Calculated properties

According to PBEsol+SOC, Sn2S3Se [C2] has a calculated largest eigenvalue gap in the neighborhood of the Fermi level of 1.656 eV and a calculated energy gap between occupied and unoccupied states of 1.656 eV.
At the HSE06 level, Mn substituting for Sc (site 1 of 2) in Sc2TiO5 [Cmc21] (1 in 12) shows a calculated largest eigenvalue gap in the neighborhood of the Fermi level of 3.359 eV, a calculated energy gap between occupied and unoccupied states of 3.359 eV, a total magnetic moment per cell of 4 Bohr magnetons and a largest local spin magnetic moment μ_spin of 3.479 Bohr magnetons.
According to MS1, Bi_Pb (site 4 of 4) in Pb4SnS3Se2 [Imm2] (1 in 12) has a calculated largest eigenvalue gap in the neighborhood of the Fermi level of 0.229 eV and a calculated energy gap between occupied and unoccupied states of 0.000 eV.
At the HSE06 level, Al_Sc in delafossite ScCuO2 [R-3m] (1 in 7) shows a calculated largest eigenvalue gap in the neighborhood of the Fermi level of 3.620 eV and a calculated energy gap between occupied and unoccupied states of 3.620 eV. Experimentally, undoped ScCuO2 (3-layer polytype, R-3m) has an optical gap of 3.88 eV (powder, UV-vis absorption spectra).
According to HSE06, the sodium niobium selenide Na3NbSe4 [I-43m] has a calculated largest eigenvalue gap in the neighborhood of the Fermi level of 2.042 eV and a calculated energy gap between occupied and unoccupied states of 2.042 eV.
According to HSEsol, Hf4S3Se5 [Pm] has a calculated largest eigenvalue gap in the neighborhood of the Fermi level of 1.150 eV and a calculated energy gap between occupied and unoccupied states of 1.150 eV.
At the HSE06 level, In substituting for Hf in monoclinic HfO2 [P21/c] (1 in 8) shows a calculated largest eigenvalue gap in the neighborhood of the Fermi level of 4.033 eV, a calculated energy gap between occupied and unoccupied states of 1.492 eV, a total magnetic moment per cell of 1 Bohr magnetons and a largest local spin magnetic moment μ_spin of 0.595 Bohr magnetons. As measured, undoped HfO2 (monoclinic, P21/c) has a band gap of 5.8 eV.
At the GW (G0W0 from r2SCAN) level, Re substituting for Ge (site 1 of 3) in CaGe2O5 [P-1] (1 in 8) shows a calculated largest eigenvalue gap in the neighborhood of the Fermi level of 2.795 eV and a calculated energy gap between occupied and unoccupied states of 2.795 eV.